Crystal & Space group & Case & Theory & Calculated largest energy gap near the Fermi level [eV] & Calculated HOMO-LUMO energy gap ΔE$_{HL}$ [eV] & measured \\
\hline
orthorhombic Cs$_{2}$Pt$_{2}$NiSe$_{4}$ & No. 69 & - & HSE06 hybrid DFT & 1.968 & 1.968 & - \\
cubic zinc nitride & No. 206 & point defect Cu$_{Zn}$, sublattice concentration 1/24 & r²SCAN+D4 & 0.309 & 0.000 & Zn3N2 (cubic anti-bixbyite, Ia-3): optical gap 1.31 eV (film, optical transmittance and reflectance) \\